First-principles data

At the HSE level, ordered In0.75Ga0.25P (P-43m) shows a magnetic moment of 0.00 μB per atom.

At the r²SCAN level, C5NbZr4 (I4/mmm) shows a G of 185 GPa and a modulus of elasticity of 443 GPa.

According to r²SCAN, CoRh2O4 (Fd-3m) has a maximum local magnetic moment of 2.38 μ_B, a magnetisation μ0M of 0.00 T and an energy of the lowest non-ferromagnetic order relative to the ferromagnetic state of -10 meV per magnetic atom. Experimentally, it has an ordered moment of 3.11 μB (for Co, at 4 K, by neutron diffraction, on a powder).

According to r²SCAN, HfSiO4 (I41/amd) has an elongation of the equilibrium crystal shape of 1.42, a degree of flatness of the equilibrium particle shape of 1, a percentage of total facet area from the dominant form in the equilibrium morphology of 53 %, an area-weighted mean surface energy from the Wulff construction of 1.41 J/m², a formation energy of a 5 nm nanoparticle of -3.324 eV/atom and a degree of sphericity of the equilibrium crystal habit of 0.897.

At the RPBE level, B2 MgY (remark: +1.19 eV on another face) shows an E_ads(H) − E_ads(CO) (RPBE) of 2.49 eV.

According to r²SCAN, the (10-11) surface of WGe2 (P6222) has a work function φ of 4.72 eV.

According to r²SCAN, CsOTl (C2/m) has a magnetic moment of 0.00 μB per atom.

According to a learned potential, Nb3Se2 (I4/mmm) has a MLIP-relaxed energy of the most stable alternative polymorph from a structure search relative to the MLIP-relaxed crystal of 23 meV atom⁻¹.

According to derived from HSE06, and from the study of self-trapping (r²SCAN, with the carrier's self-interaction removed), with any spin-orbit correction, calcium metavanadate (CaV2O6) (C2/m) has a calculated electron polaron level relative to the valence band maximum, with any spin-orbit correction to Eg of 3.12 eV.

At the HSE level, smirnite (Bi2O5Te) shows a formation enthalpy of -1.11 eV/atom.

At the r²SCAN level, Ge3LaPd2 (I4/mmm) shows a formation enthalpy of -0.69 eV/atom.

At the r²SCAN level, the (010) alpha-strontium monoaluminate surface shows a surface energy per unit area of 1.48 J/m².

At the r²SCAN level, B2 iron rhodium shows a bulk modulus B of 215 GPa.

According to r²SCAN, B6Hf2Y (P6/mmm) has a volumetric mass density of 8.92 g/cc, an energy above the convex hull of competing phases of 33 meV atom⁻¹, a cohesive energy of 6.90 eV/atom and a density of states at the Fermi level of 0.16 per eV per atom.

According to r²SCAN, a neutral Ga vacancy in Hf5Ga2C3 (R-3m) (Ga-rich) has a ΔEf of 2.89 eV.

At the r²SCAN level, the (11-23) Cu6Ge surface (R-3m) shows a surface energy per unit area of 1.48 J/m².

According to r²SCAN, O5RbTaTi (Pnma) has a formation enthalpy of -3.06 eV/atom.

According to DD-r²SCANH, titanium(IV) carbonate (Ti(CO3)2) (P21/c) has a lowest direct band-to-band transition energy minus band gap in DD-r2SCANH of 0.06 eV.

According to HSE, O40Sn3Ti16W (P1) has a calculated E_gap of 0.00 eV.

According to the study of a defect (r²SCAN+rVV10, along one configuration coordinate), As substituting for S in Ag2S3 (Fdd2) has a full width at half maximum of the defect emission at 300 K of 0.22 eV and a Huang-Rhys factor of the defect of 6.1.

At the optB86b-vdW level, PbS3 (P21/m) shows a magnetic moment of 0.00 μB per atom.

According to r²SCAN+rVV10, the (210) HfTe4 surface (P4/mcc) has a surface energy per unit area of 0.39 J/m².

According to r²SCAN+rVV10, Mg2SeS (R3m) has a G of 19 GPa and a modulus of elasticity of 51 GPa.

At the r²SCAN level, TiNb2C (C2/m) shows a bulk modulus B of 170 GPa.